DFT results

| compound | space group | case | functional | remark | result | observed |
|---|---|---|---|---|---|---|
| ordered In0.4Ga0.6P | R3m | - | PBEsol | - | hole mass (harmonic mean over directions) 0.203 m_e | - |
| wurtzite BP | P63mc | -1.5% uniaxial strain along [11-20] | PBE | - | lowest optical phonon at the zone centre (negative if imaginary) 215.4 cm⁻¹ | - |
| TiIrO3 | R3c | - | PBE | - | density of states within about 0.2 eV of the Fermi level 0.631 states/eV per atom; spin polarisation near the Fermi level 68.21 %; largest spin moment on one atom 0.516 μB | - |
| PbZrTe3 | P63/mmc | - | PBEsol | doubtful | density of states within about 0.2 eV of the Fermi level 0.426 states/eV per atom | - |
| C | Fd-3m | [001] axis strained uniaxially by -1% | MACE-MPA-0 (machine-learned potential) | without LO-TO splitting | top optical phonon 1178 cm-1 | unstrained C (diamond, Fd-3m): highest zone-centre phonon 1332 cm⁻¹ (single crystal, Raman) |
| SrMg2As2 | P-3m1 | - | PBE | - | volume 25 Å³/atom | - |
| α-quartz SiO2 | - | under biaxial strain of -1.5% in the (11-20) plane | PET-MAD-S 1.6 (machine-learned potential) | - | volume 12 Å³/atom | unstrained SiO2 (P3221): volume 12.56 Å³/atom (298 K, diffraction) |
| ZrVSiGe | Pmm2 | pressurized to 10 GPa | WC | - | calculated band gap 0.0 eV | - |
| HfTa2NbN4 | Cmmm | - | PET-MAD-S 1.6 (machine-learned potential) | without LO-TO splitting | top optical phonon 548 cm-1 | - |
| GaAlBi2 | P-4m2 | on the lattice of GaAlSb2 | optB88-vdW | - | bulk modulus 58 GPa | - |
| BaCaTi2O6 | I-42m | - | PBE | - | mean electron mass 1.10 m_e | - |
| WP2 | Cmc2_1 | - | PBEsol | doubtful: it includes the strain energy of another functional's geometry | energy of formation -0.5 eV/atom | - |
| Zn3As2S2Cl8 | C2/m | - | PBEsol | - | calculated band gap 2.4 eV | - |
| Mg4VN4 | P-43m | under biaxial strain of +1.2% in the (110) plane | PET-OMat-S (machine-learned potential) | - | energy relative to the unstrained cell 2.779 meV/atom; mean in-plane stress, positive in tension 2.937 GPa | - |
| rock-salt TaC | Fm-3m | pressurized to 3 GPa | PBEsol | - | bulk modulus 359 GPa | TaC (Fm-3m) at ambient pressure: bulk modulus 330 GPa |
| MgLiBi | P4/nmm | - | rev-vdW-DF2 | - | density of states within about 0.2 eV of the Fermi level 0.237 states/eV per atom | - |